First-principles data

compound	space group	case	functional	formation enthalpy [eV/atom]	experiment
chalcopyrite ZnSnAs2	I-42d	-	AM05	-0.2	formation enthalpy = -58.6 kJ/mol
ζ-Fe2N-type V2C	-	-	r2SCAN	-0.6	V2C (phase not stated): formation enthalpy = -147.28 kJ/mol (298 K)
orthorhombic LaScO3	Pnma	-	vdW-DF3-opt2	-3.8	-
CaGeO3 perovskite	Pnma	-	SCAN	-2.5	CaGeO3 (triclinic, P-1): formation enthalpy = -1285.3 kJ/mol (298 K)
Li2EuGeS4	I-42m	-	r2SCAN+D3	-1.4	-
CuAl2O4 spinel	-	-	BEEF-vdW, with its ensemble's spread	-2.3	formation enthalpy = -1824 kJ/mol (powder, DSC of the reaction with CO)
cubic Laves phase HfV2	-	-	HSEsol	-0.1	-
Tl2Te	C2/c	-	OFR2	-0.3	formation enthalpy = -92 kJ/mol (298 K)
rock salt CeS	-	on the r2SCAN structure	RPA	-2.0	formation enthalpy = -459.4 kJ/mol (298 K)
PrAs	Fm-3m	-	LAK	-1.6	formation enthalpy = -73.4 kcal/mol (NaCl structure)
wolframite-type FeWO4	-	-	r2SCAN+U	-2.0	formation enthalpy = -1155 kJ/mol (298 K)
InBr3	C2/m	-	rev-vdW-DF2	-0.8	formation enthalpy = -428.9 kJ/mol (298 K)